First-principles data

* rock-salt PbS, (001) slab, d_slab = 8.8 Å: DFT-HSE06 theoretical band gap 1.4 eV; vs experiment: bulk PbS (Fm-3m): band gap 0.41 eV (bulk)
* orthorhombic ordered GaAs0.2Sb0.8 (Imm2, No. 44), (100) slab, d_slab = 6.5 Å: SevenNet-0 (machine-learned potential) surface energy 0.4 J/m2
* orthorhombic CrB, (001) slab, d_slab = 5.8 Å: DFT-PBE (remark: doubtful) work function 4.6 eV; vs experiment: CrB (Cmcm): work function 3.03 eV (298 K)
* zinc-blende ZnSe (F-43m, No. 216): PET-OMAD-S (machine-learned potential) volume 22 Å³/atom; vs experiment: volume 22.55 Å³/atom (diffraction)
* monoclinic ordered Zr0.25Ti0.75O2 (Cm, No. 8), neutral O self-interstitial (O(i)), 48-site supercell, all Δμ = 0 relative to the elemental phases: DFT-r2SCAN (remark: doubtful: it includes the strain energy of another functional's geometry) defect formation energy 1.0 eV
* monoclinic AlGaB4N6 (Pm, No. 6), neutral F interstitial defect (F(i)), 24-site supercell, all Δμ = 0 relative to the elemental phases: DFT-r2SCAN defect formation energy 3.0 eV
* ordered WSe1.75S0.25, Sb dopant on a W site (Sb(W)) (next to 6 Se) in a sheet, 8.33% Sb substitution: DFT-PBEsol height between the outermost atoms 3.370 Å, mean distance from the doped site to its 6 nearest neighbours 2.685 Å, change in area per atom 3.691 %
* orthorhombic SrZrO3 (Pnma, No. 62): r2SCAN+rVV10 theoretical band gap 4.3 eV
* orthorhombic ordered CdSe0.5S0.5 (Pmn21, No. 31), (100) slab, d_slab = 6.4 Å: DFT-r2SCAN electron affinity 4.0 eV
* orthorhombic SrZrTe6 (Amm2, No. 38), nanosheet, 1L: vdW-DF-C09 theoretical band gap 0.0 eV
* rhombohedral FeNiAs4 (R-3m, No. 166), (11-20) slab, d_slab = 4.1 Å: DFT (LDA) (remark: doubtful) density of states within about 0.2 eV of the Fermi level 0.800 states/eV per atom
* orthorhombic YAg2Au2In (Imm2, No. 44): SCAN theoretical band gap 0.0 eV
* monoclinic WMo2S3Se3 (Cm, No. 8), nanosheet, 1L: rev-vdW-DF2 (remark: doubtful) electron affinity 4.1 eV
* tetragonal AlHf2NbO8 (I-4, No. 82): HSE06@PBE theoretical band gap 5.0 eV
* GeSi3 (P-6m2), P substituting for Si (site 1 of 3), 1 in 24: DFT-r2SCAN lattice constant a 3.870 Å, lattice constant c 12.70 Å, mean distance from the doped site to its 4 nearest neighbours 2.362 Å, change in volume per atom -0.528 %
* monoclinic ordered Hf0.5Zr0.5O2 (Pc, No. 7), (010) slab, d_slab = 15.7 Å: DFT-PBEsol mean distance to the nearest neighbour 2.023 Å, distance between the film's outermost nuclei 15.24 Å, shortest distance between two atoms 1.977 Å
* orthorhombic NaMgF3 (Pnma, No. 62), neutral F monovacancy (V(F)) (4-fold site), 40-site supercell, all Δμ = 0 relative to the elemental phases: DFT-r2SCAN defect formation energy 7.2 eV
* tetragonal ordered AlP0.6Sb0.4 (I-4m2, No. 119): HSEsol theoretical widest gap near the Fermi level 1.536 eV, theoretical gap between filled and empty levels 1.536 eV
* L10 NiFe, (101) slab, d_slab = 6.2 Å: DFT (LDA) density of states within about 0.2 eV of the Fermi level 0.955 states/eV per atom, spin polarisation near the Fermi level -65.37 %, largest spin moment on one atom 2.746 μB
* bcc Fe (Im-3m, No. 229), (110) slab, d_slab = 4.0 Å: optB88-vdW net moment 2.6 μB/atom
* orthorhombic ordered Hf0.5Ti1.5N (Pmn21, No. 31): SCAN density of states within about 0.4 eV of the Fermi level 0.475 states/eV per atom
* monoclinic Sn3SSe5 (Cm, No. 8), nanosheet, 1L: r2SCAN+D3(BJ) (remark: doubtful) ionization energy 6.3 eV
* orthorhombic ordered Mg0.25Zn0.75O (Amm2, No. 38), neutral Zn antisite on the Mg site (Zn(Mg)), 32 atoms per supercell: DFT-r2SCAN mean outward shift of the defect site's first shell of neighbours 0.017 Å, largest shift of a host atom 0.017 Å
* rhombohedral CdZnAsI (R3m, No. 160), (11-20) slab, d_slab = 6.6 Å: DFT-PBEsol mean distance to the nearest neighbour 2.489 Å, distance between the film's outermost nuclei 5.082 Å, shortest distance between two atoms 2.326 Å